First-principles data

1. Au$_{3}$Zn(111) surface (Pm-3m, #221), 11.6-Å-thick slab: PBEsol E$_{surf}$ 0.9 J m-2
2. K2WBr3Cl3 (No. 42): r2SCAN V/N 29 Å³ per atom
3. lautite (CuAsS), (001) slab, 10.7-Å-thick slab: r2SCAN work function 5.0 eV
4. Li$_{2}$ZnSi$_{3}$(11-20) surface (P3m1, #156), 8.1-Å-thick slab: MACE-MPA-0 (machine-learned potential) E$_{surf}$ 0.7 J m-2
5. Al$_{3}$Ag(111) surface (Pm-3m, #221), 9.4-Å-thick slab: PET-MAD-S 1.6 (machine-learned potential) E$_{surf}$ 0.8 J m-2
6. cubic K2SiF6 (Fm-3m), (110) surface, 11.7 Å film: PBE computed direct gap E$_{g}$,dir 6.698 eV; vs measured: bulk K2SiF6 (Fm-3m): optical gap 9.6 eV (powder, 7.3 K, exciton peak in synchrotron VUV luminescence excitation spectrum)
7. orthorhombic NiGe (Pnma): PBEsol density of states within about 0.2 eV of the Fermi energy 0.300 states/eV per atom
8. zinc-blende boron phosphide(110) surface (F-43m, #216), 11.3-Å-thick slab: PBE ionization energy 5.6 eV